First-principles data

Ga2AlNAs2 in No. 156; PET-MAD-S 1.6 (machine-learned potential) (remark: without LO-TO splitting); ω_max(Γ) 575 cm-1
Au2P3 in No. 12, -0.8% strain applied along the [010] axis; vdW-DF-cx; atomic volume 18.9 Å³/atom; vs experiment: unstrained Au2P3 (C2/m): volume 18.77 Å³/atom (diffraction)
GaAlN2 in Pmn21, at 2 GPa; PBEsol; maximum first-shell N–neighbour separation r_max 1.948 Å; (V − V_0)/V_0 -0.997 %
BiInS3 in No. 161; PET-OMAD-S (machine-learned potential); Hill-averaged shear modulus G_H 16.88 GPa; E_VRH 46.27 GPa; C11 88.99 GPa; C12 59.90 GPa; C13 43.37 GPa; C33 74.32 GPa
NbTa5 in No. 65, using the NbMo5 cell parameters; LDA; average nearest-neighbour interatomic distance 2.710 Å; average distance from the Ta site to its 8 nearest neighbors 2.716 Å
WFeCo2P2 in No. 26, (001)-plane biaxial strain: -3%; PBE; atomic volume 11.3 Å³/atom
Ti2NbPt in No. 225; PBE; C44 57.93 GPa; Poisson's ratio (Voigt–Reuss–Hill average) 0.329; aggregate compressional wave velocity V_P 5.115 km/s; speed of sound (shear waves, polycrystal) 2.582 km/s; θ_D from the mean sound velocity 341.7 K
rhombohedral Sb in R-3m, at 4 GPa; PBE (remark: without LO-TO splitting); ω_max(Γ) 133 cm-1; vs experiment: Sb (R-3m): highest zone-centre phonon 150 cm⁻¹ (at room temperature, by Raman spectroscopy, on crystalline antimony of 99.999% purity)
ZrTi5N6 in No. 12; PBE; DOS within ~0.4 eV of E_F 0.415 states/eV per atom
La2Ru3Fe3Si4 in No. 10, -1.5% strain applied along the [010] axis; PBEsol; a 5.322 Å; b-axis lattice constant 7.103 Å; unit-cell parameter c 5.461 Å; D_calc 7.790 g/cm³; average nearest-neighbour interatomic distance 2.472 Å; minimum first-shell distance around La 3.147 Å
ZrVMo2 in P2/m; PBEsol; DOS within ~0.2 eV of E_F 1.125 states/eV per atom; avg. Fermi velocity v_F 3.926 10⁵ m/s; Hill-averaged shear modulus G_H 50.96 GPa; E_VRH 140.5 GPa; Poisson's ratio (Voigt–Reuss–Hill average) 0.378; aggregate compressional wave velocity V_P 5.470 km/s
L12 Ni3Mn; r2SCAN; bulk modulus B_0 186 GPa
Sc2YN3 in Immm; r2SCAN; hole conductivity effective mass (directional harmonic mean) 0.365 m₀
LiAlTaP3 in No. 40; LDA (remark: doubtful: the average over energy may be far from the value at the Fermi level itself, and can even change the other way); DOS within ~0.4 eV of E_F 0.299 states/eV per atom
layered LiTiO2 in R-3m, -0.8% uniaxial strain along [1-100]; PBEsol; a 2.862 Å; unit-cell parameter c 14.84 Å; D_calc 4.088 g/cm³; average nearest-neighbour interatomic distance 2.048 Å; minimum first-shell distance around O 2.035 Å; maximum first-shell O–neighbour separation r_max 2.103 Å; vs experiment: unstrained LiTiO2 (Fm-3m): density 3.8 g/cm³ (powder, cubic, disordered Li and Ti)
normal spinel magnesium gallium oxide; PBE; a 8.457 Å; D_calc 5.002 g/cm³; average nearest-neighbour interatomic distance 2.001 Å; minimum pair distance r_min around Ga sites 2.026 Å; vs experiment: a = 8.28 Å (partly inverse spinel, inversion parameter 0.33), density 5.298 g/cm³ (spinel, X-ray density)
ordered ZnS0.5Se0.375Te0.125 in No. 156; MACE-MPA-0 (machine-learned potential) (remark: without LO-TO splitting); ω_max(Γ) 311 cm-1
CaF2-type cobalt disilicide, sheared by +1.5% between the [001] and [110] axes; GFN1-xTB (tight binding) (remark: without LO-TO splitting); ω_max(Γ) 339 cm-1
LiO (dilithium peroxide) in No. 189; PET-OMat-S (machine-learned potential); atomic volume 8.4 Å³/atom; vs experiment: LiO (P63/mmc): volume 8.47 Å³/atom (diffraction)
cubic lanthanum aluminium oxide; r2SCAN; Hill-averaged shear modulus G_H 143.9 GPa; E_VRH 352.2 GPa; C11 362.5 GPa; C12 137.1 GPa; C44 169.6 GPa
La2ScAlO6 in No. 12, (100)-plane biaxial strain: -1.5%; LDA; theoretical energy gap 4.17 eV
WHfSSe3 in P3m1; HSE06; theoretical energy gap 0.00 eV
WSSe, sheet; r2SCAN (remark: doubtful: it includes the strain energy of another functional's geometry); enthalpy of formation -0.74 eV per atom
GeSb2Te4 (GST-124), isolated sheet, uniaxial strain ε_xx = +1%, x ∥ shortest lattice vector; rSCAN; theoretical energy gap 0.45 eV